ordered GeS0.5Se0.5 (P4/mmm) by r2SCAN meta-GGA (remark: doubtful) → lowest optical phonon at the zone centre (negative if imaginary) -152.9 cm⁻¹
GaScO3 (R-3), on the lattice of GaAlO3 by DFT (PBEsol) → lowest optical phonon at the zone centre (negative if imaginary) 200.1 cm⁻¹
MgMnTe2 (P-3m1) by PET-OMat-S (machine-learned potential) (remark: not the ground state) → lowest optical phonon at the zone centre (negative if imaginary) 87.06 cm⁻¹
ordered Mg0.2Hg0.2Cd0.6S (R3m) by PET-OMat-S (machine-learned potential) → lowest optical phonon at the zone centre (negative if imaginary) 24.88 cm⁻¹
IrRhCo2 (P3m1) by SevenNet-l3i5 (machine-learned potential) → lowest optical phonon at the zone centre (negative if imaginary) 83.70 cm⁻¹
CoPtSi2 (P4/mmm) by PET-OMat-S (machine-learned potential) (remark: doubtful: it relaxed to a cell whose proportions differ from the given one's by over 8%) → lowest optical phonon at the zone centre (negative if imaginary) 45.47 cm⁻¹
WMoO6 (P4mm) by PET-MAD-S 1.6 (machine-learned potential) → lowest optical phonon at the zone centre (negative if imaginary) -178.3 cm⁻¹
wurtzite LiF, (11-20) plane strained biaxially by -2% by DFT (PBEsol) → lowest optical phonon at the zone centre (negative if imaginary) 148.3 cm⁻¹, mean electronic relative permittivity 1.913; vs expt.: unstrained LiF (Fm-3m): electronic permittivity = 1.96
Pb2ZrTaO6 (P4/mmm) by MACE-MPA-0 (machine-learned potential) → lowest optical phonon at the zone centre (negative if imaginary) -90.88 cm⁻¹
ordered Si0.5Ge0.5 (P2_1/m) by r2SCAN meta-GGA → lowest optical phonon at the zone centre (negative if imaginary) 88.01 cm⁻¹
CaF2-type NiSi2, uniaxial strain ∥ [001]: -1.5% by GFN1-xTB (tight binding) → lowest optical phonon at the zone centre (negative if imaginary) 172.4 cm⁻¹
GeSi2 (C2/m) by PET-MAD-S 1.6 (machine-learned potential) → lowest optical phonon at the zone centre (negative if imaginary) 110.7 cm⁻¹
ordered CdS0.2Se0.8 (R-3m) by PET-OMat-S (machine-learned potential) → lowest optical phonon at the zone centre (negative if imaginary) -35.67 cm⁻¹
SnPtS4 (P2/m), (001) plane strained biaxially by -1.5% by MACE-MPA-0+D3(BJ) (machine-learned potential) → lowest optical phonon at the zone centre (negative if imaginary) 96.41 cm⁻¹
rutile MgF2 (P4_2/mnm), (001) plane strained biaxially by +1% by DFT (PBEsol) → lowest optical phonon at the zone centre (negative if imaginary) 90.33 cm⁻¹, mean electronic relative permittivity 1.995, long-wavelength refractive index (mean over directions) 1.412, birefringence (extraordinary less ordinary index) 0.007; vs expt.: unstrained MgF2 (P42/mnm): refractive index = 1.37 (at 2300 nm), size of the birefringence = 0.012 (single crystal, green light, optically positive); unstrained MgF2 (rutile, P42/mnm): electronic permittivity = 1.9
ZrGeTe (P4/nmm), uniaxial strain ∥ [001]: -1.2% by DFT-LDA → lowest optical phonon at the zone centre (negative if imaginary) 93.63 cm⁻¹